Simulation summary

- Ba1 Na1 O9 P3 in P2$_1$2$_1$2$_1$: optB88-vdW formation energy from the elements -2.57 eV/atom
- diamond-cubic Ge in Fd-3m: vdW-DF3-opt2 average volume per atom 23.4 A^3/atom [expt.: volume 22.64 Å³/atom (298 K, diffraction)]
- tetragonal CsO$_2$ in I4/mmm: revPBE a 4.610 angstrom, c-axis length 7.614 angstrom [expt.: a = 6.293 Å (tetragonal)]
- As1 Na1 S2 in P2$_1$/c: MS2 computed band gap E$_g$ 1.59 eV [expt.: band gap 2.23 eV]
- pyrite-type PtSb$_2$: hybrid DFT (HSE06) formation energy from the elements -0.61 eV/atom [expt.: formation enthalpy -159.6 kJ/mol (powder, high-temperature direct synthesis calorimetry)]
- Ti$_2$SnC MAX phase: RPBE a 3.197 angstrom, c-axis length 13.920 angstrom [expt.: a = 3.16, c = 13.68 Å]
- Cd1 Cs2 Ge3 Se8 in P2$_1$2$_1$2$_1$: B3LYP (remark: it relaxed far from the starting structure) computed smallest valence-to-conduction band separation at the same k-point 2.84 eV [expt.: band gap 2.49 eV (orthorhombic)]
- cubic Na$_2$S: B3LYP computed band gap E$_g$ 3.87 eV
- gamma-CsPbI$_3$: optB88-vdW computed band gap E$_g$ 1.88 eV
- argutite (GeO$_2$): RPBE K$_0$ 182 GPa [expt.: bulk modulus 258 GPa (rutile, K' assumed 7)]
- Heusler Co$_2$FeSi: DFT (r2SCAN) a 5.596 angstrom [expt.: a = 5.64 Å (298 K)]
- Ca5(BO3)3F in Cm: DFT (PBEsol) a 8.095 angstrom, lattice parameter b 15.995 angstrom, c-axis length 3.517 angstrom, angle between the a and c axes 100.64 deg [expt.: a = 8.129, b = 16.051, c = 3.539 Å (diffraction structure determination, on the paper's own axes)]
- Ti4Ni2O in Fd-3m: vdW-DF3-opt2 average volume per atom 12.7 A^3/atom [expt.: volume 12.98 Å³/atom (diffraction)]
- Ga1 Zr2 in I4/mcm: SCAN formation energy from the elements -0.57 eV/atom [expt.: formation enthalpy -160.2 kJ/mol (powder, high-temperature direct synthesis calorimetry)]
- β-brass (CuZn) in Pm-3m: MS2 elastic stiffness constant C$_{33}$ 149 GPa, elastic stiffness constant C$_{44}$ 98.9 GPa, elastic stiffness constant C$_{66}$ 98.9 GPa [expt.: C44 82.4 GPa (single crystal)]
- Ba2 O15 P5 Rb1 in Pc: HSE06+D3 computed smallest valence-to-conduction band separation at the same k-point 7.31 eV
- CdI2-type VCl$_2$ in P$\bar{3}$m1: r2SCANh a 3.592 angstrom, c-axis length 6.092 angstrom [expt.: a = 3.601, c = 5.835 Å (CdI2 type)]
- Ga4 Mn1 in Im$\bar{3}$m: DFT (r2SCAN) longitudinal sound velocity 5.27 km/s, shear wave velocity 3.23 km/s, Debye temperature θ$_D$ 410 K [expt.: Debye temperature 389 K (cubic PtHg4 type, calorimetric, relaxation calorimetry)]
- chalcopyrite AgAlTe$_2$: HSE06, corrected for spin-orbit coupling computed smallest valence-to-conduction band separation at the same k-point 1.89 eV [expt.: band gap 2.2 eV (chalcopyrite)]
- rock salt CaSe in Fm$\bar{3}$m: DFT (r2SCAN) G$_{iso}$ 36.2 GPa, polycrystalline elastic modulus E 88.1 GPa, Poisson's ratio of a randomly oriented polycrystal 0.218, elastic stiffness constant C$_{11}$ 116 GPa, elastic stiffness constant C$_{12}$ 19.9 GPa, elastic stiffness constant C$_{13}$ 19.9 GPa
- SiS2-type BeCl$_2$: rev-vdW-DF2 average volume per atom 21.9 A^3/atom [expt.: volume 22.58 Å³/atom (diffraction)]
- α-TeO2 in P41212: DFT (PBE) (remark: of the electrons alone, at long wavelengths) refractive index 2.35, optical anisotropy Δn 0.145 [expt.: refractive index 2.26 (at 633 nm), size of the birefringence 0.16 (paratellurite, single crystal, at 589 nm)]
- Ba1 S5 Sn2 in Pccn: vdW-DF2 average volume per atom 28.2 A^3/atom [expt.: volume 25.21 Å³/atom (293 K, diffraction)]
- RbCoF3 in Pm-3m: optB86b-vdW (remark: in its own antiferromagnetic order) magnetic moment per atom 0.00 Bohr magnetons per atom